How well do first-principles methods describe PdC10N2H10Cl2 (P-1)?

### Volume
| source | value | notes |
|---|---|---|
| r²SCAN+rVV10 | 10.86 Å³/atom | calculated |
| lab | 11.40 Å³/atom | 150 K, diffraction |